Cu3AsS4 in Pmn21, #31; QSGW with the vertex; Eg^dir (QSGW + vertex) 0.92 eV; vs expt.: smallest direct gap = 1.44 eV (optical and photocurrent spectra)